First-principles data

Q: What does DFT-PBE give for YLuO3 [P-3m1, trigonal] (superlattice period 4 + 4)?
A: The volume is 13 Å³/atom.

Experimentally, NiFe (P4/mmm) has a volume of 11.49 Å³/atom (diffraction).
Task: estimate the DFT-PBEsol result for NiFe [P-6m2, hexagonal].
Answer: volume 11 Å³/atom

Q: What does BLYP give for InAlNAs [Pmm2, orthorhombic]?
A: The volume is 20 Å³/atom.

Task: estimate the MACE-MPA-0+D3(BJ) (machine-learned potential) result for ordered Cd0.5Zn0.5Se0.5Te0.5 [P3m1, trigonal].
Answer: volume 29 Å³/atom

Task: estimate the SevenNet-0 (machine-learned potential) result for Hf2TiSnC2O2 [Pm, monoclinic] (superlattice period 1 + 1).
Answer: volume 15 Å³/atom

Q: What does PBE+D3(BJ) give for MoSSe [P-6m2, hexagonal]?
A: The volume is 18 Å³/atom.

Q: What does PET-MAD-S 1.6 (machine-learned potential) give for CuAuAgIn [P4/mmm] (1 + 1 superlattice)?
A: The volume is 17 Å³/atom.

Task: estimate the RPBE result for ordered Zr0.5Ti0.5N [P-6m2, hexagonal] (superlattice period 1 + 1).
Answer: volume 11 Å³/atom

Task: estimate the DFT-r2SCAN result for Mg3Sb2As2P2 [Cmm2, orthorhombic] (superlattice period 1 + 1).
Answer: volume 27 Å³/atom

Experiment gives ZrCl4 (P2/c) a volume of 27.82 Å³/atom (diffraction).
Task: estimate the vdW-DF-cx result for ZrCl4 [P2/c, monoclinic].
Answer: volume 27 Å³/atom

Q: What does MACE-MPA-0 (machine-learned potential) give for TaTiNb2Re4 [P21/m, monoclinic] (superlattice period 2 + 2)?
A: The volume is 16 Å³/atom.

Q: What does rev-vdW-DF2 give for ordered In0.75Ga0.25Te0.5Se0.25S0.25 [P3m1, trigonal] (superlattice period 3 + 3)?
A: The volume is 31 Å³/atom.

Task: estimate the DFT-PBE result for TaNb2C3 [Cm].
Answer: volume 12 Å³/atom

Q: What does DFT (LDA) give for FeCoNi2B4 [Pmm2, orthorhombic] (superlattice period 2 + 2)?
A: The volume is 8 Å³/atom.

Q: What does Stillinger-Weber (force field) give for Cd3STeSe [Pmm2, orthorhombic] (superlattice period 2 + 2)?
A: The volume is 29 Å³/atom.

Task: estimate the DFT-r2SCAN result for Ag3Au3InSn [P-6m2, hexagonal] (superlattice period 3 + 3).
Answer: volume 19 Å³/atom

Task: estimate the PET-OMAD-S (machine-learned potential) result for ordered Hf0.5Zr0.5N [P-6m2, hexagonal].
Answer: volume 12 Å³/atom

Q: What does DFT (LDA) give for ordered GaSb0.75As0.25 [Cm, monoclinic]?
A: The volume is 26 Å³/atom.

Experiment gives LaAlO3 (Pm-3m) a volume of 11.11 Å³/atom (diffraction).
Q: What does DFT-PBE give for cubic LaAlO3 [Pm-3m, cubic]?
A: The volume is 11 Å³/atom.

Q: What does SevenNet-0 (machine-learned potential) give for ordered In0.5Al0.5Sb0.25As0.5P0.25 [Pmm2, orthorhombic] (superlattice period 3 + 3)?
A: The volume is 27 Å³/atom.

Q: What does PBE+D3(BJ) give for Hf2SSeTe2 [P3m1]?
A: The volume is 26 Å³/atom.

Task: estimate the PBE+D3(BJ) result for TiMoSe2S2 [P3m1, trigonal] (superlattice period 4 + 4).
Answer: volume 19 Å³/atom

Task: estimate the CHGNet 0.3.0 (machine-learned potential) result for ordered Ga0.5Al0.5P [Pmc21, orthorhombic].
Answer: volume 21 Å³/atom

Task: estimate the MACE-MPA-0 (machine-learned potential) result for ZrTaCP [P4/mmm, tetragonal].
Answer: volume 14 Å³/atom